First-principles data

Calculations on the (210) surface plane of cubic Mo (molybdenum) (Im-3m) (miscut from (110), without reconstruction) with PBEsol (remark: not checked against measurements) yield a work function Φ of 4.18 eV. When Mo (Im-3m) is measured, the work function is 4.6 eV (approximate value). With optB88-vdW//rev-vdW-DF2, we obtain for the (110) surface of Rh2Si (Pnma) (outer planes as cut: Rh/Rh/Rh/Si at depths of 0.0/0.2/0.6/0.8 Å, axes: 5.5 × 3.9 × 7.4 Å) (remark: not checked against measurements) a work function Φ of 4.89 eV. With optB88-vdW//rev-vdW-DF2, we obtain for the (111) surface plane of cubic NiAl (nickel monoaluminide) (Pm-3m) (outer planes as cut: Ni/Al/Ni/Al at depths of 0.0/0.8/1.7/2.5 Å) (remark: not checked against measurements) a work function Φ of 4.63 eV. In experiments on NiAl (Pm-3m), the work function is 4.8 eV (single crystal, (110) face). With LDA on rescaled PBEsol geometries, we obtain for the (331) surface plane of CoSi2 (cobalt disilicide) (structure: fluorite (C1), reconstruction: none, vicinal to: (111), terrace termination: full Si-Co-Si layer, edge termination: lowest in PBEsol energy at mid-range μ, least coordinated atom: Co (CN 6), composition: stoichiometric) (remark: not checked against measurements) a work function Φ of 5.12 eV.